Relaxed structures from a DFT study of Rh on Ta's site in LiTaO3 (R3c)

They can include metastable forms and reference structures, such as a clean host or a free molecule. Learned potentials proposed many of the starting structures, and made any amorphous part.

A periodic cell (Li16O48RhTa15, charge +4, net moment 2 μB), relaxed in HSE06 with forces of up to 0.11 eV/Å left:
80
Lattice="5.1374 -8.8982 0 -5.1374 -8.8982 0 -5.1374 -2.9661 -9.201" pbc="T T T"
Li -2.701 -16.38 -9.155
Li -7.681 -16.165 -9.145
Li -5.114 -11.934 -9.134
Ta -2.644 -10.258 -8.613
Ta -5.216 -6.073 -8.607
Ta -5.122 -14.839 -8.49
Ta -7.723 -10.405 -8.47
O -4.082 -16.103 -7.507
O -6.74 -15.133 -7.504
O -4.569 -13.311 -7.488
O -6.74 -11.681 -7.477
O -4.173 -10.645 -7.51
O -7.108 -8.855 -7.506
O -1.918 -8.944 -7.456
O -4.113 -7.21 -7.526
O -4.249 -19.501 -7.409
O -1.575 -14.986 -7.437
O -1.559 -11.772 -7.407
O -4.341 -4.403 -7.4
Li -5.112 -17.679 -7.002
Li -7.479 -13.453 -6.931
Li -2.705 -13.445 -6.855
Li -5.148 -8.914 -6.84
Rh 0.005 -11.878 -6.321
Ta -2.533 -16.329 -6.173
Ta -5.131 -11.827 -6.183
Ta -2.596 -7.439 -6.178
O -3.594 -17.583 -5.188
O -3.147 -14.74 -5.22
O -6.231 -13.141 -5.231
O -0.876 -13.033 -5.227
O -3.516 -12.119 -5.194
O -0.737 -10.455 -5.19
O -5.773 -10.324 -5.218
O -3.592 -8.739 -5.216
O -0.937 -7.707 -5.202
O -6.061 -7.629 -5.187
O -3.188 -5.871 -5.231
O -3.567 -3.034 -5.169
Li -5.145 -14.836 -4.984
Li -2.541 -19.167 -4.549
Li -2.667 -10.416 -4.534
Li -5.054 -6.041 -4.45
Ta -5.133 -8.909 -3.891
Ta -2.702 -13.379 -3.799
Ta 0.039 -8.816 -3.826
Ta -2.513 -4.526 -3.826
O 1.011 -10.233 -2.961
O -1.614 -18.059 -2.885
O -1.577 -14.644 -2.931
O 0.925 -13.578 -2.946
O -1.946 -11.827 -2.945
O -4.121 -10.186 -2.888
O -1.599 -9.119 -2.896
O -4.537 -7.383 -2.888
O -1.58 -5.84 -2.871
O -1.94 -2.974 -2.892
O -4.271 -13.536 -2.843
O 0.693 -7.368 -2.829
Li -2.45 -16.356 -2.418
Li -5.145 -11.795 -2.42
Li -0.015 -11.88 -2.3
Li -2.658 -7.509 -2.279
Ta -0.016 -14.79 -1.582
Ta -2.531 -10.397 -1.58
Ta 2.54 -10.411 -1.576
Ta -0.064 -6.004 -1.579
Li -5.139 -8.881 -0.788
O -1.043 -16.145 -0.637
O -0.655 -13.296 -0.618
O -3.6 -11.651 -0.582
O 1.557 -11.722 -0.617
O -0.927 -10.604 -0.597
O -3.192 -8.853 -0.613
O 1.955 -8.879 -0.581
O -1.008 -7.258 -0.551
O -3.558 -6.176 -0.568
O 1.6 -6.064 -0.551
O -0.719 -4.453 -0.582
O -0.945 -1.686 -0.563

A periodic cell (Li16O48RhTa15, charge +3, net moment 1 μB), relaxed in HSE06 with forces of up to 0.16 eV/Å left:
80
Lattice="5.1374 -8.8982 0 -5.1374 -8.8982 0 -5.1374 -2.9661 -9.201" pbc="T T T"
Li -2.689 -16.354 -9.176
Li -7.659 -16.266 -9.169
Li -5.098 -11.912 -9.149
Ta -5.203 -6.077 -8.61
Ta -5.135 -14.818 -8.5
Ta -7.711 -10.371 -8.469
Ta -2.551 -10.398 -8.458
O -4.249 -19.436 -7.488
O -4.075 -16.08 -7.523
O -6.75 -15.098 -7.519
O -4.56 -13.274 -7.524
O -6.765 -11.669 -7.452
O -1.493 -11.728 -7.479
O -4.185 -10.621 -7.503
O -1.913 -8.901 -7.471
O -7.085 -8.818 -7.525
O -4.117 -7.207 -7.52
O -1.563 -14.955 -7.445
O -4.413 -4.371 -7.418
Li -5.083 -17.672 -6.988
Li -2.682 -13.349 -6.953
Li -7.559 -13.437 -6.88
Li -5.135 -8.909 -6.84
Rh 0.066 -11.872 -6.344
Ta -2.533 -16.307 -6.179
Ta -5.15 -11.839 -6.176
Ta -2.58 -7.439 -6.188
O -3.636 -3.082 -5.276
O -3.593 -17.588 -5.216
O -3.145 -14.732 -5.216
O -6.195 -13.154 -5.211
O -0.864 -13.189 -5.186
O -3.519 -12.112 -5.204
O -0.711 -10.475 -5.209
O -5.763 -10.315 -5.217
O -3.583 -8.721 -5.22
O -0.921 -7.706 -5.217
O -6.057 -7.626 -5.208
O -3.156 -5.859 -5.236
Li -5.136 -14.826 -4.751
Li -2.527 -19.176 -4.519
Li -2.674 -10.412 -4.548
Li -5.06 -6.003 -4.538
Ta -5.134 -8.891 -3.876
Ta -2.682 -13.354 -3.812
Ta 0.038 -8.824 -3.833
Ta -2.504 -4.546 -3.811
O 0.916 -13.553 -2.977
O -1.927 -11.804 -2.966
O 1.008 -10.217 -2.962
O -1.631 -18.029 -2.914
O -1.589 -14.625 -2.907
O -4.106 -10.186 -2.916
O -1.598 -9.105 -2.907
O 0.69 -7.353 -2.86
O -4.519 -7.347 -2.929
O -1.563 -5.817 -2.862
O -1.96 -2.936 -2.947
O -4.255 -13.547 -2.838
Li -5.159 -11.79 -2.368
Li -2.474 -16.339 -2.28
Li 0.001 -11.87 -2.293
Li -2.635 -7.461 -2.28
Ta -0.019 -14.81 -1.595
Ta -2.55 -10.374 -1.578
Ta 2.562 -10.4 -1.586
Ta 0.032 -6.016 -1.519
O -1.034 -16.121 -0.634
O -0.618 -13.283 -0.629
O -3.582 -11.666 -0.589
O 1.568 -11.695 -0.625
O -0.927 -10.59 -0.618
O -3.202 -8.863 -0.59
O 1.973 -8.873 -0.594
O -0.993 -7.269 -0.561
O -3.533 -6.174 -0.605
O -0.707 -4.451 -0.58
O -0.917 -1.714 -0.625
O 1.625 -6.135 -0.533
Li -5.173 -8.856 -0.223

A periodic cell (Li16O48RhTa15, charge +1, net moment 3 μB), relaxed in HSE06 with forces of up to 0.18 eV/Å left:
80
Lattice="5.1374 -8.8982 0 -5.1374 -8.8982 0 -5.1374 -2.9661 -9.201" pbc="T T T"
Li -2.581 -16.319 -9.174
Li -5.123 -11.881 -9.172
Li 0.005 -11.867 -9.169
Li -2.556 -7.401 -9.173
Ta -5.138 -14.833 -8.488
Ta -7.732 -10.394 -8.463
Ta -2.548 -10.403 -8.463
Ta -5.135 -5.907 -8.463
O -4.209 -19.512 -7.482
O -4.121 -16.125 -7.517
O -6.769 -15.06 -7.524
O -1.63 -15.033 -7.507
O -4.521 -13.297 -7.526
O -6.713 -11.689 -7.502
O -1.545 -11.684 -7.476
O -4.197 -10.608 -7.515
O -7.085 -8.85 -7.518
O -1.931 -8.862 -7.51
O -4.126 -7.227 -7.507
O -4.518 -4.389 -7.483
Li -5.123 -17.792 -6.905
Li -2.581 -13.342 -6.905
Li -5.137 -8.903 -6.871
Li -2.571 -4.469 -6.912
Ta -2.558 -16.319 -6.19
Ta -5.141 -11.862 -6.189
Rh 0.001 -11.862 -6.203
Ta -2.569 -7.43 -6.192
O -0.646 -10.43 -5.251
O -3.595 -17.614 -5.225
O -3.153 -14.76 -5.224
O -6.175 -13.154 -5.215
O -0.903 -13.136 -5.243
O -3.495 -12.105 -5.224
O -5.751 -10.331 -5.224
O -3.577 -8.716 -5.216
O -0.928 -7.67 -5.218
O -6.07 -7.639 -5.216
O -3.173 -5.866 -5.233
O -3.577 -3.114 -5.246
Li -2.553 -19.232 -4.582
Li -5.13 -14.834 -4.612
Li -2.607 -10.4 -4.588
Li -5.096 -5.964 -4.591
Ta -2.628 -13.349 -3.852
Ta -5.137 -8.9 -3.872
Ta 0.029 -8.85 -3.852
Ta -2.541 -4.505 -3.85
O -1.639 -18.013 -2.922
O -1.558 -14.638 -2.936
O -4.217 -13.556 -2.893
O 0.929 -13.563 -2.943
O -1.934 -11.813 -2.946
O -4.128 -10.207 -2.915
O 1.009 -10.207 -2.937
O -1.624 -9.126 -2.944
O -4.503 -7.364 -2.924
O 0.644 -7.36 -2.897
O -1.562 -5.77 -2.887
O -1.955 -2.921 -2.949
Li -2.543 -16.319 -2.281
Li 0 -11.867 -2.303
Li -2.583 -7.443 -2.275
Li -0.013 -2.946 -2.28
Ta -0.004 -14.833 -1.582
Ta -2.563 -10.385 -1.583
Ta 2.572 -10.392 -1.583
Ta 0.003 -5.936 -1.505
O -1.008 -16.137 -0.62
O -0.625 -13.297 -0.632
O -3.568 -11.674 -0.599
O 1.566 -11.693 -0.625
O -0.927 -10.596 -0.625
O 1.958 -8.861 -0.608
O -3.183 -8.845 -0.629
O -1 -7.243 -0.586
O -3.515 -6.153 -0.6
O 1.64 -6.144 -0.587
O -0.627 -4.402 -0.595
O -0.928 -1.705 -0.622

A periodic cell (Li16O48RhTa15, net moment 2 μB), relaxed in HSE06 with forces of up to 0.23 eV/Å left:
80
Lattice="5.1374 -8.8982 0 -5.1374 -8.8982 0 -5.1374 -2.9661 -9.201" pbc="T T T"
Li -5.129 -11.867 -9.179
Li -7.688 -7.422 -9.181
Li -2.564 -7.409 -9.185
Li 0.014 -11.878 -9.124
Ta -5.133 -14.836 -8.481
Ta -7.725 -10.378 -8.472
Ta -2.546 -10.394 -8.467
Ta -5.139 -5.928 -8.473
O -4.196 -19.483 -7.485
O -4.135 -16.137 -7.509
O -6.771 -15.048 -7.524
O -1.643 -15.049 -7.534
O -4.508 -13.302 -7.514
O -6.707 -11.679 -7.509
O -1.516 -11.666 -7.469
O -4.188 -10.608 -7.515
O -1.938 -8.851 -7.516
O -7.072 -8.843 -7.525
O -4.128 -7.246 -7.516
O -4.525 -4.421 -7.494
Li -2.526 -13.339 -6.866
Li -5.138 -8.903 -6.88
Li -2.599 -4.443 -6.91
Li -0.006 -8.935 -6.849
Ta -2.562 -16.316 -6.183
Ta -5.139 -11.865 -6.186
Rh 0.022 -11.864 -6.226
Ta -2.57 -7.417 -6.188
O -3.605 -3.136 -5.252
O -3.567 -17.609 -5.208
O -3.168 -14.77 -5.231
O -6.183 -13.152 -5.221
O -0.991 -13.136 -5.206
O -3.515 -12.082 -5.206
O -5.757 -10.326 -5.228
O -0.635 -10.346 -5.196
O -3.568 -8.714 -5.214
O -6.062 -7.629 -5.219
O -0.939 -7.629 -5.218
O -3.196 -5.857 -5.236
Li -2.569 -19.247 -4.59
Li -2.547 -10.406 -4.594
Li -5.135 -5.91 -4.634
Li 0.021 -5.937 -4.573
Ta -2.549 -13.335 -3.89
Ta -5.133 -8.897 -3.876
Ta -0.024 -8.939 -3.905
Ta -2.554 -4.503 -3.855
O -1.957 -2.919 -2.959
O -1.631 -18.01 -2.915
O -1.552 -14.654 -2.92
O -4.194 -13.58 -2.925
O 0.928 -13.555 -2.933
O -1.952 -11.817 -2.894
O -4.138 -10.203 -2.906
O 1.015 -10.207 -2.918
O -1.649 -9.117 -2.914
O -4.497 -7.363 -2.922
O 0.61 -7.383 -2.921
O -1.575 -5.763 -2.901
Li -0.007 -11.862 -2.3
Li -2.569 -7.435 -2.262
Li 2.557 -7.426 -2.301
Li 0.003 -2.986 -2.289
Ta -0.004 -14.838 -1.585
Ta -2.566 -10.377 -1.573
Ta 2.572 -10.391 -1.583
Ta 0.036 -5.958 -1.564
O -0.994 -16.144 -0.607
O -0.622 -13.301 -0.627
O -3.571 -11.675 -0.595
O 1.568 -11.695 -0.621
O -0.93 -10.591 -0.61
O 1.964 -8.865 -0.598
O -3.198 -8.844 -0.61
O -0.997 -7.235 -0.606
O 1.66 -6.162 -0.603
O -3.506 -6.145 -0.611
O -0.609 -4.414 -0.633
O -0.93 -1.71 -0.624

A periodic cell (Li16O48RhTa15, charge -1, net moment 1 μB), relaxed in HSE06 with forces of up to 0.35 eV/Å left:
80
Lattice="5.1374 -8.8982 0 -5.1374 -8.8982 0 -5.1374 -2.9661 -9.201" pbc="T T T"
Li -5.139 -11.845 -9.192
Li -7.679 -7.419 -9.19
Li -2.576 -7.43 -9.191
Li 0.012 -11.862 -9.083
Ta -5.139 -14.832 -8.474
Ta -7.709 -10.381 -8.481
Ta -2.562 -10.392 -8.477
Ta -5.134 -5.927 -8.478
O -4.18 -19.5 -7.5
O -4.139 -16.141 -7.509
O -1.638 -15.053 -7.524
O -6.771 -15.037 -7.512
O -4.495 -13.306 -7.514
O -6.691 -11.685 -7.52
O -1.548 -11.671 -7.486
O -4.201 -10.596 -7.516
O -7.067 -8.846 -7.521
O -1.939 -8.848 -7.526
O -4.131 -7.245 -7.515
O -4.527 -4.412 -7.491
Li -0.013 -8.972 -6.855
Li -5.137 -8.9 -6.89
Li -2.625 -4.399 -6.857
Li -2.486 -13.326 -6.849
Rh 0.01 -11.854 -6.255
Ta -2.573 -16.316 -6.181
Ta -5.134 -11.874 -6.181
Ta -2.566 -7.414 -6.182
O -3.56 -17.621 -5.211
O -3.194 -14.791 -5.222
O -6.149 -13.165 -5.222
O -1.007 -13.159 -5.181
O -3.514 -12.07 -5.203
O -0.622 -10.351 -5.191
O -5.764 -10.335 -5.223
O -3.568 -8.725 -5.216
O -6.068 -7.627 -5.215
O -0.937 -7.636 -5.217
O -3.199 -5.897 -5.217
O -3.525 -3.182 -5.198
Li 0.009 -14.79 -4.633
Li -2.539 -10.409 -4.617
Li 2.537 -10.393 -4.633
Li 0.002 -5.93 -4.543
Ta -2.499 -13.344 -3.923
Ta -0.022 -8.959 -3.919
Ta -5.139 -8.9 -3.883
Ta -2.606 -4.411 -3.912
O -1.631 -18.005 -2.913
O -1.56 -14.669 -2.898
O -4.183 -13.573 -2.93
O 0.934 -13.565 -2.901
O -1.948 -11.82 -2.894
O -4.14 -10.205 -2.907
O 1.011 -10.206 -2.9
O -1.645 -9.114 -2.907
O -4.499 -7.375 -2.916
O 0.615 -7.388 -2.931
O -1.568 -5.736 -2.929
O -1.929 -2.914 -2.913
Li -0.004 -11.866 -2.299
Li -2.546 -7.392 -2.287
Li 2.535 -7.415 -2.286
Li 0.016 -2.999 -2.291
Ta -0.005 -14.841 -1.582
Ta -2.568 -10.377 -1.581
Ta 2.577 -10.387 -1.584
Ta 0.009 -5.932 -1.628
O -0.994 -16.144 -0.603
O -0.623 -13.305 -0.614
O -3.571 -11.68 -0.601
O 1.57 -11.687 -0.611
O -0.933 -10.594 -0.608
O -3.198 -8.854 -0.612
O 1.952 -8.859 -0.608
O -1.007 -7.23 -0.624
O 1.637 -6.161 -0.618
O -3.505 -6.146 -0.607
O -0.616 -4.401 -0.627
O -0.932 -1.693 -0.604

A periodic cell (Li16O48RhTa15, charge -2), relaxed in HSE06 with forces of up to 0.24 eV/Å left:
80
Lattice="5.1374 -8.8982 0 -5.1374 -8.8982 0 -5.1374 -2.9661 -9.201" pbc="T T T"
Li -5.146 -11.831 -9.196
Li -7.663 -7.421 -9.195
Li -2.585 -7.446 -9.195
Li 0.003 -11.862 -9.039
Ta -5.139 -14.831 -8.472
Ta -7.712 -10.38 -8.485
Ta -2.57 -10.396 -8.479
Ta -5.125 -5.925 -8.48
O -4.161 -19.491 -7.515
O -4.145 -16.146 -7.509
O -1.641 -15.056 -7.525
O -6.772 -15.027 -7.512
O -4.488 -13.308 -7.516
O -6.688 -11.69 -7.521
O -1.589 -11.657 -7.508
O -4.22 -10.589 -7.52
O -7.061 -8.842 -7.522
O -1.938 -8.841 -7.531
O -4.129 -7.262 -7.518
O -4.52 -4.446 -7.509
Li -5.138 -8.9 -6.902
Li -2.46 -13.317 -6.844
Li -0.023 -9.003 -6.844
Li -2.646 -4.379 -6.838
Rh -0.001 -11.86 -6.284
Ta -2.574 -16.315 -6.182
Ta -5.131 -11.876 -6.182
Ta -2.566 -7.41 -6.181
O -3.553 -17.622 -5.21
O -3.211 -14.8 -5.221
O -6.121 -13.177 -5.218
O -1.038 -13.175 -5.17
O -3.514 -12.061 -5.204
O -5.768 -10.336 -5.22
O -0.615 -10.307 -5.167
O -3.567 -8.728 -5.216
O -6.068 -7.625 -5.214
O -0.937 -7.617 -5.217
O -3.203 -5.906 -5.214
O -3.475 -3.208 -5.174
Li 0.01 -14.776 -4.627
Li -2.522 -10.412 -4.619
Li 2.524 -10.404 -4.628
Li 0 -5.931 -4.519
Ta -2.485 -13.352 -3.94
Ta -0.038 -8.968 -3.932
Ta -5.138 -8.9 -3.88
Ta -2.61 -4.38 -3.933
O -1.628 -17.998 -2.91
O -1.559 -14.676 -2.892
O -4.186 -13.568 -2.932
O 0.937 -13.571 -2.895
O -1.95 -11.819 -2.891
O -4.145 -10.208 -2.907
O 1.016 -10.201 -2.891
O -1.653 -9.109 -2.895
O -4.493 -7.38 -2.913
O 0.623 -7.379 -2.932
O -1.562 -5.743 -2.934
O -1.916 -2.909 -2.896
Li 0 -11.867 -2.321
Li -2.532 -7.378 -2.279
Li 2.522 -7.404 -2.273
Li 0.018 -3.014 -2.278
Ta 0.002 -5.933 -1.656
Ta 0 -14.842 -1.584
Ta -2.569 -10.376 -1.584
Ta 2.575 -10.384 -1.583
O -0.993 -16.141 -0.606
O -0.624 -13.305 -0.612
O -3.567 -11.69 -0.609
O 1.57 -11.688 -0.608
O -0.934 -10.594 -0.606
O -3.202 -8.859 -0.609
O 1.942 -8.856 -0.614
O -1.009 -7.234 -0.631
O 1.635 -6.158 -0.629
O -3.501 -6.141 -0.609
O -0.619 -4.402 -0.632
O -0.935 -1.692 -0.604

A periodic cell (Li16O48RhTa15, charge -3, net moment 1 μB), relaxed in HSE06 with forces of up to 0.18 eV/Å left:
80
Lattice="5.1374 -8.8982 0 -5.1374 -8.8982 0 -5.1374 -2.9661 -9.201" pbc="T T T"
Li 0.039 -11.895 -8.964
Ta -5.14 -14.838 -8.471
Ta -7.706 -10.374 -8.472
Ta -2.564 -10.401 -8.469
Ta -5.113 -5.969 -8.493
O -4.344 -4.525 -7.692
O -4.167 -19.443 -7.549
O -4.137 -16.153 -7.513
O -1.629 -15.052 -7.503
O -6.771 -15.043 -7.516
O -4.497 -13.312 -7.514
O -6.686 -11.686 -7.508
O -1.605 -11.683 -7.53
O -4.22 -10.594 -7.512
O -7.044 -8.837 -7.522
O -1.932 -8.846 -7.52
O -4.125 -7.306 -7.526
Li -5.136 -8.905 -6.911
Li -2.394 -13.323 -6.808
Li -0.037 -9.061 -6.812
Li -2.656 -4.358 -6.836
Rh 0.002 -11.885 -6.275
Ta -2.588 -16.308 -6.175
Ta -5.126 -11.885 -6.178
Ta -2.551 -7.409 -6.171
O -3.561 -17.632 -5.214
O -3.234 -14.811 -5.209
O -1.057 -13.279 -5.164
O -6.116 -13.182 -5.212
O -3.503 -12.067 -5.206
O -5.764 -10.338 -5.216
O -3.573 -8.717 -5.204
O -6.074 -7.625 -5.203
O -0.938 -7.536 -5.192
O -3.222 -5.897 -5.226
O -3.442 -3.205 -5.159
O -0.773 -10.135 -5.146
Li 2.51 -10.41 -4.65
Li -2.558 -10.393 -4.61
Li -5.132 -5.892 -4.647
Li 0.01 -5.912 -4.492
Ta -2.474 -13.345 -3.917
Ta -0.057 -8.964 -3.916
Ta -5.147 -8.898 -3.883
Ta -2.621 -4.383 -3.926
O -1.633 -17.996 -2.905
O -4.209 -13.56 -2.945
O 0.916 -13.568 -2.899
O -1.915 -11.799 -2.923
O -4.136 -10.201 -2.918
O 1.005 -10.215 -2.9
O -4.505 -7.373 -2.918
O 0.642 -7.338 -2.934
O -1.569 -5.755 -2.936
O -1.915 -2.913 -2.891
O -1.588 -14.679 -2.847
O -1.644 -9.068 -2.821
Li 0.004 -11.866 -2.332
Li 2.506 -7.4 -2.26
Li 0.023 -3.032 -2.276
Li -2.525 -7.364 -2.249
Ta 0.012 -5.941 -1.664
Ta -0.002 -14.852 -1.574
Ta -2.577 -10.379 -1.573
Ta 2.579 -10.389 -1.582
O -3.564 -11.758 -0.695
O -0.64 -4.409 -0.664
O -0.979 -16.15 -0.591
O -0.62 -13.311 -0.607
O 1.564 -11.693 -0.609
O -0.937 -10.608 -0.597
O -3.206 -8.873 -0.596
O 1.931 -8.85 -0.626
O -1.007 -7.241 -0.634
O 1.641 -6.159 -0.626
O -3.479 -6.14 -0.636
O -0.947 -1.703 -0.608
Li -0.014 -8.862 -0.015
Li -2.518 -4.459 -0.003
Li 2.551 -4.501 -0.002

A periodic cell (Li16O48RhTa15, charge -4), relaxed in HSE06 with forces of up to 0.14 eV/Å left:
80
Lattice="5.1374 -8.8982 0 -5.1374 -8.8982 0 -5.1374 -2.9661 -9.201" pbc="T T T"
Li 0.042 -11.936 -8.898
Ta -5.141 -14.844 -8.47
Ta -7.719 -10.387 -8.466
Ta -2.557 -10.41 -8.459
Ta -5.102 -5.992 -8.505
O -4.273 -4.575 -7.766
O -4.156 -19.448 -7.533
O -4.146 -16.158 -7.506
O -1.629 -15.061 -7.484
O -6.772 -15.04 -7.512
O -4.487 -13.322 -7.506
O -6.684 -11.698 -7.494
O -1.613 -11.691 -7.534
O -4.22 -10.601 -7.512
O -7.045 -8.847 -7.513
O -1.93 -8.848 -7.519
O -4.13 -7.331 -7.519
Li -5.13 -8.919 -6.938
Li -2.348 -13.324 -6.806
Li -0.056 -9.118 -6.781
Li -2.685 -4.338 -6.836
Ta -2.585 -16.303 -6.192
Ta -5.13 -11.904 -6.18
Rh 0.003 -11.884 -6.244
Ta -2.539 -7.407 -6.167
O -3.568 -17.633 -5.211
O -3.232 -14.816 -5.203
O -1.062 -13.297 -5.153
O -6.095 -13.198 -5.2
O -3.508 -12.068 -5.196
O -5.762 -10.349 -5.21
O -3.575 -8.712 -5.196
O -6.085 -7.634 -5.189
O -0.936 -7.497 -5.184
O -3.225 -5.903 -5.221
O -0.86 -10.045 -5.133
O -3.41 -3.215 -5.142
Li 2.509 -10.415 -4.676
Li -5.131 -5.897 -4.668
Li -2.587 -10.384 -4.608
Li 0.022 -5.916 -4.476
Ta -2.472 -13.345 -3.927
Ta -0.046 -8.961 -3.922
Ta -5.147 -8.901 -3.888
Ta -2.619 -4.387 -3.92
O -1.633 -18.005 -2.902
O -4.21 -13.573 -2.945
O 0.922 -13.574 -2.889
O -1.912 -11.8 -2.913
O -4.13 -10.2 -2.921
O 1.009 -10.243 -2.901
O -4.505 -7.383 -2.907
O 0.645 -7.34 -2.927
O -1.569 -5.77 -2.93
O -1.895 -2.93 -2.868
O -1.583 -14.682 -2.837
O -1.626 -9.063 -2.776
Li 0.01 -11.87 -2.365
Li 2.495 -7.399 -2.264
Li 0.044 -3.054 -2.261
Li -2.505 -7.378 -2.237
Ta 0.013 -5.948 -1.662
Ta -0.006 -14.861 -1.571
Ta -2.566 -10.38 -1.58
Ta 2.577 -10.399 -1.583
O -3.557 -11.783 -0.725
O -0.641 -4.417 -0.682
O -0.972 -16.161 -0.587
O -0.622 -13.318 -0.599
O 1.565 -11.703 -0.601
O -0.936 -10.61 -0.579
O -3.211 -8.876 -0.589
O 1.928 -8.86 -0.628
O -1.002 -7.244 -0.625
O 1.644 -6.164 -0.628
O -3.483 -6.142 -0.626
O -0.956 -1.705 -0.596
Li -0.009 -8.857 -0.028
Li -2.509 -4.468 -0.02
Li 2.545 -4.508 -0.031

A periodic cell (Li16O48RhTa15, charge -4, net moment 2 μB), relaxed in HSE06 with forces of up to 0.20 eV/Å left:
80
Lattice="5.1374 -8.8982 0 -5.1374 -8.8982 0 -5.1374 -2.9661 -9.201" pbc="T T T"
Li 0.023 -11.899 -8.886
Ta -5.138 -14.84 -8.473
Ta -7.703 -10.363 -8.48
Ta -2.584 -10.402 -8.478
Ta -5.114 -5.953 -8.474
O -4.177 -19.338 -7.653
O -1.722 -11.77 -7.66
O -4.372 -4.518 -7.659
O -4.134 -16.147 -7.512
O -1.633 -15.06 -7.495
O -6.77 -15.041 -7.507
O -4.493 -13.315 -7.517
O -6.692 -11.692 -7.493
O -4.244 -10.579 -7.516
O -1.94 -8.853 -7.501
O -7.027 -8.832 -7.52
O -4.129 -7.294 -7.509
Li -5.128 -8.905 -6.925
Li -2.364 -13.337 -6.797
Li -0.073 -9.119 -6.784
Li -2.701 -4.314 -6.804
Ta -2.596 -16.313 -6.18
Ta -5.126 -11.905 -6.182
Rh -0.002 -11.866 -6.229
Ta -2.538 -7.408 -6.168
O -3.562 -17.648 -5.216
O -3.27 -14.849 -5.198
O -6.056 -13.219 -5.191
O -3.492 -12.07 -5.206
O -5.75 -10.351 -5.201
O -3.566 -8.714 -5.193
O -6.083 -7.645 -5.195
O -0.933 -7.544 -5.186
O -3.213 -5.899 -5.216
O -1.109 -13.421 -5.144
O -0.784 -10.13 -5.132
O -3.245 -3.17 -5.138
Li -7.724 -10.39 -4.644
Li -2.564 -10.406 -4.63
Li -5.114 -5.927 -4.647
Li 0.01 -5.944 -4.472
Ta -2.479 -13.357 -3.92
Ta -0.038 -8.98 -3.91
Ta -5.14 -8.908 -3.889
Ta -2.598 -4.379 -3.911
O -1.628 -18.015 -2.909
O -4.229 -13.578 -2.942
O 0.91 -13.557 -2.911
O -1.912 -11.807 -2.911
O -4.128 -10.208 -2.913
O 1.016 -10.249 -2.916
O -4.504 -7.381 -2.918
O 0.651 -7.364 -2.934
O -1.55 -5.797 -2.932
O -1.6 -14.684 -2.81
O -1.632 -9.074 -2.809
O -1.886 -2.952 -2.812
Li 0.008 -11.874 -2.36
Li 2.499 -7.406 -2.254
Li -2.509 -7.378 -2.249
Li 0.045 -3.054 -2.236
Ta 0.001 -5.939 -1.667
Ta 0 -14.853 -1.578
Ta -2.571 -10.377 -1.576
Ta 2.585 -10.389 -1.571
O -3.566 -11.75 -0.677
O 1.888 -8.841 -0.685
O -3.453 -6.117 -0.677
O -0.981 -16.138 -0.595
O -0.619 -13.311 -0.595
O 1.565 -11.689 -0.595
O -0.937 -10.606 -0.588
O -3.202 -8.88 -0.598
O -0.997 -7.257 -0.649
O 1.638 -6.154 -0.646
O -0.628 -4.414 -0.644
O -0.945 -1.692 -0.589
Li -0.017 -8.858 -0.02
Li -2.512 -4.46 -0.023
Li 2.547 -4.506 -0.015

A periodic cell (Li16O48RhTa15, charge +4), relaxed in DD-RSH-CAM with forces of up to 0.14 eV/Å left:
80
Lattice="5.1374 -8.8982 0 -5.1374 -8.8982 0 -5.1374 -2.9661 -9.201" pbc="T T T"
Li -2.689 -16.354 -9.187
Li -7.672 -16.228 -9.178
Li -5.086 -11.946 -9.172
Ta -5.143 -14.837 -8.51
Ta -7.676 -10.394 -8.503
Ta -2.602 -10.352 -8.515
Ta -5.184 -6.009 -8.549
O -4.083 -16.083 -7.523
O -6.75 -15.121 -7.529
O -4.585 -13.291 -7.527
O -6.76 -11.685 -7.457
O -4.172 -10.646 -7.502
O -7.134 -8.862 -7.511
O -1.934 -8.916 -7.451
O -4.112 -7.177 -7.505
O -4.241 -19.549 -7.412
O -1.591 -14.999 -7.445
O -1.502 -11.707 -7.41
O -4.544 -4.343 -7.396
Li -5.104 -17.692 -6.962
Li -7.61 -13.448 -6.96
Li -2.701 -13.393 -6.953
Li -5.144 -8.913 -6.821
Rh -0.01 -11.882 -6.284
Ta -2.557 -16.324 -6.185
Ta -5.149 -11.862 -6.181
Ta -2.576 -7.437 -6.191
O -0.84 -13.118 -5.263
O -0.666 -10.523 -5.298
O -3.661 -3.076 -5.274
O -3.642 -17.603 -5.233
O -3.135 -14.763 -5.201
O -6.192 -13.137 -5.19
O -3.496 -12.154 -5.226
O -5.723 -10.339 -5.217
O -3.602 -8.681 -5.21
O -6.097 -7.674 -5.209
O -0.946 -7.696 -5.195
O -3.146 -5.833 -5.248
Li -5.136 -14.837 -4.768
Li -2.519 -19.162 -4.551
Li -2.707 -10.406 -4.557
Li -5.06 -6.049 -4.564
Ta -5.145 -8.904 -3.879
Ta -2.675 -13.371 -3.817
Ta 0.029 -8.813 -3.828
Ta -2.509 -4.537 -3.823
O 0.92 -13.577 -2.976
O -1.948 -11.814 -2.976
O 1.014 -10.21 -2.972
O -1.633 -18.054 -2.92
O -1.579 -14.629 -2.913
O -4.108 -10.183 -2.916
O -1.603 -9.139 -2.93
O -4.547 -7.359 -2.923
O -1.974 -2.948 -2.931
O -4.237 -13.557 -2.841
O 0.651 -7.365 -2.846
O -1.57 -5.794 -2.841
Li -2.499 -16.367 -2.352
Li -5.148 -11.791 -2.374
Li -0.01 -11.871 -2.321
Li -2.651 -7.477 -2.329
Ta -0.026 -14.825 -1.589
Ta -2.553 -10.389 -1.588
Ta 2.558 -10.411 -1.593
Ta -0.002 -5.962 -1.52
O -1.015 -16.131 -0.593
O -0.613 -13.303 -0.631
O 1.553 -11.683 -0.626
O -3.594 -11.639 -0.584
O -0.942 -10.617 -0.626
O -3.174 -8.851 -0.614
O 1.991 -8.873 -0.59
O -3.55 -6.194 -0.584
O -0.942 -1.717 -0.602
O -0.987 -7.246 -0.538
O 1.617 -6.136 -0.534
O -0.659 -4.436 -0.547
Li -5.137 -8.904 -0.315
